Calculated properties

DFT (PBE) predicts that AgInMo₂O₈ (I4̄, #82) has a lattice constant a of 5.165 Å, a c of 11.46 Å, a theoretical density of 5.893 g/cm³ and a ⟨d_NN⟩ of 1.897 Å. DFT (PBE) gives LiCuInS₃ (Imm2, #44) (at 3 GPa) a lattice constant a of 3.500 Å, a cell parameter along the b axis of 4.456 Å, a c of 14.06 Å, a theoretical density of 4.261 g/cm³, a ⟨d_NN⟩ of 2.371 Å and a minimum first-shell coordination distance d_min of Cu of 2.237 Å. Experimentally, Cu2ZnSnSe4 (I-42m) at ambient pressure has a = 5.688, c = 11.401 Å (powder XRD). Experimentally, Cu2ZnSnSe4 (stannite, I-42m) at ambient pressure has a density of 5.67 g/cm³ (298 K). DFT (PBEsol) gives Cu2ZnSnSe4 (I-42m) (at 4 GPa) a lattice constant a of 5.564 Å, a c of 11.13 Å, a theoretical density of 6.044 g/cm³, a ⟨d_NN⟩ of 2.377 Å, a minimum first-shell coordination distance d_min of Zn of 2.414 Å and a longest Zn–X distance (X = first-shell neighbor) of 2.414 Å. When KHg (P-1) is measured, a = 6.59, b = 6.76, c = 7.06 Å (X-ray diffraction, on the paper's own axes). When unstrained KHg (KHg type, triclinic, P-1) is measured, the density is 5.41 g/cm³ (X-ray density, calculated from measured cell). DFT (PBEsol) predicts that KHg (P-1) (-1.5% biaxial strain in the (001) plane) has a lattice constant a of 6.457 Å, a cell parameter along the b axis of 6.589 Å, a c of 7.051 Å, a theoretical density of 5.648 g/cm³, a ⟨d_NN⟩ of 3.221 Å and a minimum first-shell coordination distance d_min of K of 3.456 Å. As measured, BiAlO3 (perovskite, R3c) has a density of 8.201 g/cm³ (from unit-cell volume). r2SCAN meta-GGA gives BiAlO₃ (I4/mcm, #140) a lattice constant a of 5.301 Å, a c of 7.616 Å, a theoretical density of 8.811 g/cm³ and a ⟨d_NN⟩ of 2.013 Å. r2SCAN meta-GGA predicts that SnSi2 (P-3m1) has a lattice constant a of 4.054 Å, a c of 10.25 Å, a theoretical density of 3.981 g/cm³, a ⟨d_NN⟩ of 2.461 Å and a minimum nearest-neighbour distance for Sn of 2.586 Å. rVV10 predicts that Mo₄SeTe₇ (P3m1, #156) has a lattice constant a of 3.567 Å, a c of 28.17 Å, a theoretical density of 7.252 g/cm³ and a ⟨d_NN⟩ of 2.735 Å. When unstrained HfC (face-centred cubic, Fm-3m) is measured, the density is 12.7 g/cm³ (theoretical density). DFT (PBEsol) predicts that HfC (R3m, #160) (biaxial ε_∥ = -1.2%, (112̄0) plane) has a lattice constant a of 3.584 Å, a c of 89.61 Å, a theoretical density of 10.33 g/cm³, a ⟨d_NN⟩ of 2.142 Å, a minimum first-shell coordination distance d_min of C of 2.112 Å and a longest C–X distance (X = first-shell neighbor) of 2.183 Å. DFT (PBEsol) predicts that Co₂Pt₅NiSi₈ (Cm, #8) has a lattice constant a of 11.74 Å, a cell parameter along the b axis of 6.921 Å, a c of 5.351 Å, a theoretical density of 10.52 g/cm³, a ⟨d_NN⟩ of 2.319 Å and a β (conventional cell) of 90.01 degrees. DFT (PBEsol) predicts that Cd₄S₂SeTe (Pmmm, #47) has a lattice constant a of 3.946 Å, a cell parameter along the b axis of 5.633 Å, a c of 7.970 Å, a theoretical density of 6.753 g/cm³ and a ⟨d_NN⟩ of 2.761 Å. DFT (PBEsol) gives AuGaSeTe (R3m, #160) (biaxial ε_∥ = +1%, (0001) plane) a lattice constant a of 4.338 Å, a c of 20.25 Å, a theoretical density of 7.144 g/cm³, a ⟨d_NN⟩ of 2.508 Å, a minimum first-shell coordination distance d_min of Te of 2.739 Å and an out-of-plane strain ε_⊥ for the (0001) orientation of -0.694 %. DFT (PBE) predicts that HfZr (Cmmm, #65) (at 4.5 GPa) has a lattice constant a of 3.159 Å, a cell parameter along the b axis of 5.229 Å, a c of 5.243 Å, a theoretical density of 10.34 g/cm³, a ⟨d_NN⟩ of 3.055 Å and a minimum first-shell coordination distance d_min of Hf of 3.055 Å. DFT (PBEsol) gives PbCd₃S₂Se₂ (Cm, #8) (biaxial ε_∥ = +1%, (100) plane) a lattice constant a of 15.70 Å, a cell parameter along the b axis of 4.295 Å, a c of 7.529 Å, a theoretical density of 5.536 g/cm³, a ⟨d_NN⟩ of 2.614 Å and a minimum first-shell coordination distance d_min of Se of 2.628 Å. Experiment gives BN (P63mc) a = 2.55 Å (wurtzite, 300 K) and a density of 3.49 g/cm³ (wurtzite, 296 K). DFT (PBEsol) predicts that w-BN (P6₃mc, #186) has a lattice constant a of 2.540 Å, a c of 4.202 Å, a theoretical density of 3.510 g/cm³, a ⟨d_NN⟩ of 1.559 Å and a minimum nearest-neighbour distance for B of 1.559 Å. r2SCAN meta-GGA gives K2AgSbBr6 (Fm-3m) (at 2 GPa) a lattice constant a of 10.89 Å, a theoretical density of 4.049 g/cm³, a ⟨d_NN⟩ of 2.937 Å, a minimum first-shell coordination distance d_min of Ag of 2.704 Å, a longest Ag–X distance (X = first-shell neighbor) of 2.704 Å and a relative volume variation of -6.284 %. r2SCAN meta-GGA predicts that GaAl₂N₃ (C222, #21) (at 7.5 GPa) has a lattice constant a of 4.366 Å, a cell parameter along the b axis of 13.10 Å, a c of 4.358 Å, a theoretical density of 4.417 g/cm³, a ⟨d_NN⟩ of 1.878 Å and a minimum first-shell coordination distance d_min of Ga of 1.929 Å. DFT-LDA predicts that Ga₃AsSb₂ (I4̄m2, #119) (biaxial ε_∥ = +1.5%, (001) plane) has a lattice constant a of 4.251 Å, a c of 17.40 Å, a theoretical density of 5.573 g/cm³, a ⟨d_NN⟩ of 2.556 Å, a minimum first-shell coordination distance d_min of As of 2.504 Å and a longest As–X distance (X = first-shell neighbor) of 2.504 Å. When SrCu2O3 (Cmmm) is measured, a = 3.931, b = 11.563, c = 3.493 Å (powder, diffraction, on the paper's own axes). r2SCAN meta-GGA predicts that SrCu₂O₃ (Cmmm, #65) (at 1.5 GPa) has a lattice constant a of 3.915 Å, a cell parameter along the b axis of 11.46 Å, a c of 3.471 Å, a theoretical density of 5.603 g/cm³, a ⟨d_NN⟩ of 2.008 Å and a minimum first-shell coordination distance d_min of Sr of 2.613 Å. DFT (PBE) gives Rb2Pd3Te4 (Fddd) (+1% uniaxial strain along [100]) a lattice constant a of 6.978 Å, a cell parameter along the b axis of 11.92 Å, a c of 28.83 Å, a theoretical density of 5.542 g/cm³, a ⟨d_NN⟩ of 2.940 Å and a minimum first-shell coordination distance d_min of Te of 2.647 Å. DFT (PBE) predicts that Ba2RuNbO6 (P4/mmm) (+2% biaxial strain in the (001) plane) has a lattice constant a of 4.184 Å, a c of 8.018 Å, a theoretical density of 6.680 g/cm³, a ⟨d_NN⟩ of 2.191 Å, a minimum first-shell coordination distance d_min of O of 1.950 Å and a longest O–X distance (X = first-shell neighbor) of 2.092 Å. DFT (PBE) gives RuCo₅Cu (P6̄m2, #187) a lattice constant a of 2.556 Å, a c of 28.54 Å, a theoretical density of 9.449 g/cm³ and a ⟨d_NN⟩ of 2.487 Å. PBE+U predicts that SrMnCr₄O₈ (Imm2, #44) has a lattice constant a of 8.244 Å, a cell parameter along the b axis of 11.95 Å and a c of 3.812 Å. DFT (PBEsol) gives Ge9Si (R3m) a lattice constant a of 3.993 Å, a c of 48.89 Å, a theoretical density of 5.030 g/cm³ and a ⟨d_NN⟩ of 2.437 Å. DFT (PBEsol) predicts that TiCoCuAl (P4mm) has a lattice constant a of 2.809 Å, a c of 6.434 Å, a theoretical density of 6.452 g/cm³, a ⟨d_NN⟩ of 2.498 Å, a minimum first-shell coordination distance d_min of Co of 2.475 Å and a longest Co–X distance (X = first-shell neighbor) of 2.512 Å.